Calculated properties

Hf$_3$IrAu$_2$Al$_3$(10$\bar{1}$0) (P$\bar{6}$2m) (17.3 Å film) was studied in r2SCAN+SOC, where its work function equals 3.7 eV.
MnP-type iridium monosilicide(010) (9.7 Å film) was studied in vdW-DF3-opt1, where its work function equals 5.0 eV. In the lab, IrSi (Pnma) shows a work function of 5.08 eV (photoemission in UHV).
Within HLE16, the (0001) surface plane of RbMo3Se3 (rubidium molybdenum selenide) (P63/m) (film 6.7 angstroms in thickness) is found to have a work function of 4.8 eV.
Within DFT (r2SCAN), Pd$_2$AgCu$_3$(101) (P4/mmm) (8.5 Å film) is found to have a work function of 4.5 eV.
Within hybrid DFT (HSE06), the (10-10) surface of ZrV2 (P63/mmc) (13.4 Å film) is found to have a work function of 3.6 eV.
Within r2SCAN+D3(BJ), the (100) surface of Mg2IrZn2 (C2/c) (9.1 Å film) is found to have a work function of 2.7 eV.
The (001) surface of Mg4PdBi (C2/c) (5.3 Å film) was studied in DFT (r2SCAN), where its work function equals 3.9 eV.
Within HSE03, a sheet of InSb2Te4 (R-3m) (1 layer) is found to have a work function of 4.6 eV.
A (110)-oriented film of EuIn$_4$ (about 9 Å thick, with Mg for the outermost In) was studied in DFT (PBEsol), where its work function equals 3.3 eV.
Within DFT (r2SCAN), Hf$_2$TiNbN$_4$(11$\bar{2}$0) (R3m) (7.8 Å film) is found to have a work function of 3.4 eV.
Within r2SCAN+SOC, TaNb$_5$Ru$_6$(001) (Immm) (12.6 Å film) is found to have a work function of 4.5 eV.
TiAg$_2$Cu$_3$Al$_4$(010) (Cm) (4.1 Å film) was studied in DFT (PBEsol), where its work function equals 4.4 eV.